DFT results

Calculations on PbCu16In8B7Se31Cl (space group P1) with r²SCANh yield a calculated band gap E_g of 1.53 eV.

Calculations on K2TiAs2 (space group Ibam) with HSE06 yield a calculated band gap E_g of 0.93 eV.

With r²SCAN+rVV10, we obtain for Li6MgTe4 (space group R-3m) a calculated band gap E_g of 2.69 eV.

Calculations on HgBeF4 (space group Ama2) with HSE06 yield a calculated band gap E_g of 4.70 eV.

Calculations on Cu7InAl6O14 (space group R-3) with HSE06 yield a calculated band gap E_g of 3.21 eV.

With r²SCAN, we obtain for La2PbBi (space group Cmcm) a calculated band gap E_g of 0.00 eV.

Calculations on Ca5V3O13 (space group P-1) with r²SCAN+U yield a calculated band gap E_g of 2.59 eV.

With HSE06, we obtain for Ca2PbZrO6 (space group R3) a calculated band gap E_g of 3.60 eV.

With r²SCAN, we obtain for Sc3Hf3Hg2PbB8N (space group P3m1) (spin-restricted) a calculated band gap E_g of 0.00 eV.

With r²SCAN, we obtain for Zr5C4 (space group R-3m) a calculated band gap E_g of 0.00 eV.

With HSE06, we obtain for Ti3O5 (space group C2/m) a calculated band gap E_g of 0.00 eV. Experiment gives it a band gap of 0.3 eV (single crystal, 295 K, onset of optical conductivity from polarized reflectivity).

With r²SCAN, we obtain for NaTaN2 (space group P2/c) a calculated band gap E_g of 1.71 eV.